DFT results

DFT (PBEsol) predicts that MgGeSe2 (R-3m) has a volume of 21 Å³/atom.

MACE-MPA-0 (machine-learned potential) gives intermetallic Nb2MoAu2 (I4/mmm) a volume of 17 Å³/atom.

DFT (PBEsol) gives Sr3TiSn2O9 (P-3m1) a volume of 13 Å³/atom.

r2SCAN meta-GGA gives AuAsTe4 (C2/m) a volume of 27 Å³/atom.

r2SCAN meta-GGA predicts that ordered Cs0.5K0.5InCl3 (R3) has a volume of 32 Å³/atom.

r2SCAN+rVV10 gives HfCr2SiC4 (P3m1) a volume of 11 Å³/atom.

BEEF-vdW gives ZnInGaTe4 (I-4) a volume of 34 Å³/atom.

SCAN+rVV10 predicts that Zn3HgS4 (P-43m) has a volume of 21 Å³/atom.

r2SCAN meta-GGA gives ordered HgS0.8Se0.2 (Cm) a volume of 27 Å³/atom.

HSE06 hybrid DFT gives La2Pd2PBiO2 (P4mm) (at 2.5 GPa) a volume of 19 Å³/atom.

DFT (PBEsol) gives KMgBiBr6 (P312) a volume of 35 Å³/atom.

DFT (PBEsol) gives intermetallic Pt2Au3 (R-3m) (-1% biaxial strain in the (0001) plane) a volume of 16 Å³/atom.

Measurements on PdSe2 (Pbca) find a volume of 21.20 Å³/atom (diffraction). vdW-DF-C09 gives 1T-PdSe2 (P-3m1) a volume of 20 Å³/atom.

HSE06 hybrid DFT gives LaAlSeS (Pm) (-1.6% biaxial strain in the (001) plane) a volume of 23 Å³/atom.

r2SCAN meta-GGA gives CdZn4O5 (R3m) (+1% biaxial strain in the (0001) plane) a volume of 13 Å³/atom.

As measured, VSi2 (P6222) has a volume of 12.82 Å³/atom (diffraction). r2SCAN meta-GGA gives C40 VSi2 (P6222) a volume of 12 Å³/atom.